When YGaB₂O₆ (R3̄) is calculated with SevenNet-0 (machine-learned potential), the average volume per atom is 10.5 Å³/atom.
When HfPtS4 (P-3m1) is calculated with r²SCAN+D3(BJ), the heat of formation is -1.20 eV per atom.
When nickel germanide (P2₁3) (ε_[111] = +2%, uniaxial) is calculated with LDA (remark: doubtful: the average over energy may be far from the value at the Fermi level itself, and can even change the other way), the near-Fermi-level density of states (DOS, window half-width ≈ 0.2 eV) is 0.420 states/eV per atom.
As measured, B2S2O9 (C2) has a = 7.76, b = 4.166, c = 8.613 Å (quoted from Logemann and Wickleder, on the paper's own axes). We ran HSE06+D3 on B₂S₂O₉ (C2) (under biaxial strain of +0.5% in the (001) plane) and found that its a-axis length is 7.809 angstrom, its lattice constant b is 4.211 angstrom, its unit-cell edge length c is 8.638 angstrom, its density is 2.694 g/cc, its mean NN distance is 1.435 angstrom and its minimum first-shell coordination distance d_min of O is 1.375 angstrom.
When Ta₈NiC₄S₈ (R3̄m) (under biaxial strain of +1% in the (0001) plane) is calculated with GGA-PBEsol, the near-Fermi-level density of states (DOS, window half-width ≈ 0.4 eV) is 0.337 states/eV per atom, the spin polarisation in the vicinity of the Fermi level is -8.43 %, the maximum local spin moment is 0.560 μ_B, the energy relative to the unstrained structure is 2.949 meV/atom and the mean in-plane stress (negative in compression) is 3.182 GPa.
We ran PBEsol+DMFT on CoAl6Ge2 (P-6) (-3% uniaxial strain along [11-20]) and found that its largest long-lived d-shell local moment in the paramagnetic state is 0.066 μ_B, its maximum short-time (τ = 0) d-shell moment is 1.304 μ_B and its quasi-particle mass in units of the bare band mass is 1.061.
We ran LDA on Y2BiO2 (I4/mmm) (at 5 GPa) and found that its average volume per atom is 18.1 Å³/atom.
We ran r²SCAN on ScHf₅N₆ (C2/m) (4 GPa) and found that its near-Fermi-level density of states (DOS, window half-width ≈ 0.4 eV) is 0.257 states/eV per atom.
When SrCu₂SiS₄ (P4̄2₁m) is calculated with r²SCAN, the average volume per atom is 20.9 Å³/atom.
When Fe3Pt4In (Pmmm) is calculated with HISS, the near-Fermi-level density of states (DOS, window half-width ≈ 0.2 eV) is 0.278 states/eV per atom, the spin polarisation in the vicinity of the Fermi level is -27.36 % and the maximum local spin moment is 3.497 μ_B.
We ran rev-vdW-DF2 on RhMnSe4 (C2/m) and found that its heat of formation is -0.42 eV per atom.
When C₈H₇NO₂ (P2₁) is calculated with r²SCAN+D3(BJ), the lattice constant b is 6.941 angstrom, the unit-cell edge length c is 11.76 angstrom, the density is 1.459 g/cc, the mean NN distance is 1.131 angstrom, the angle between the a and c axes of the conventional cell is 97.87 ° and the minimum first-shell coordination distance d_min of O is 1.225 angstrom.
We ran r²SCAN on Co₂PtNi₂Al₅ (P4/mmm) and found that its near-Fermi-level density of states (DOS, window half-width ≈ 0.4 eV) is 0.433 states/eV per atom and its energy per atom referenced to the P4mm-ordered phase with 9% unlike pairs is 0.259 meV/atom.
We ran rev-vdW-DF2 on In₃Al₂AsSb₄ (Imm2) (remark: doubtful: it includes the strain energy of another functional's geometry) and found that its heat of formation is -0.14 eV per atom.
When CsMgAlP₂ (C2/m) is calculated with PET-MAD-S 1.6 (machine-learned potential) (remark: doubtful: the cell is unstable against strain in DFT), the K_0 is 33 GPa.
When TiPt₃Al₅ (Imm2) is calculated with LAK, the near-Fermi-level density of states (DOS, window half-width ≈ 0.2 eV) is 0.535 states/eV per atom.
When CaLuSeS (P4mm) is calculated with GGA-PBEsol, the lowest optical phonon frequency at Γ (imaginary shown as negative) is 53.09 cm⁻¹.
When Ni3ZnO7 (R-3) (+2% biaxial strain in the (0001) plane, other dimensions held) is calculated with HSE, the mean NN distance is 1.860 angstrom, the minimum first-shell coordination distance d_min of Zn is 1.971 angstrom and the maximum first-shell Zn–neighbour separation r_max is 2.027 angstrom.
When Ti₆CoGa₂ (P6̄2m) is calculated with MACE-MPA-0 (machine-learned potential) (remark: without LO-TO splitting), the highest optical phonon frequency at Γ is 201 cm⁻¹.
When Sc₂Al₃BN₆ (R3) (under biaxial strain of +2% in the (0001) plane) is calculated with r²SCAN, the calculated direct band gap is 3.622 eV.
Experiment gives HgBr2 (Cmc21) at ambient pressure a band gap of 3.6 eV. We ran HSE06@PBE on mercuric bromide (Cmc2₁) (1.5 GPa) and found that its calculated direct band gap is 2.957 eV.
When Y₂PdMn₃Sn₄ (P4̄m2) is calculated with GGA-PBEsol, the K_0 is 79 GPa.
We ran OFR2 on V₅MnOs₄ (P4/mmm) (remark: doubtful: it includes the strain energy of another functional's geometry) and found that its heat of formation is -0.30 eV per atom.
We ran CAM-B3LYP on BaYSe₂H (P4/mmm) and found that its calculated band gap E_g is 5.24 eV.